Calculated properties

AlGa3N4 (P-43m) by GLLB-SC → calculated band gap 3.82 eV [observed: AlGa3N4 (alloy, P63mc): band gap = 3.95 eV (film, 106 nm, 300 K, spectroscopic ellipsometry)]
monoclinic Rb2N2O3SeS2 (Pm) by HSE06@PBE → calculated band gap 2.03 eV
Ge2RhVTe6 (R3), sheet, 1 layer by PBE+D3(BJ) → calculated band gap 0.00 eV
monoclinic ordered Cd0.5Mg0.5Cl2 (C2/m), nanosheet, number of layers: 1 by PBE0 → calculated band gap 6.39 eV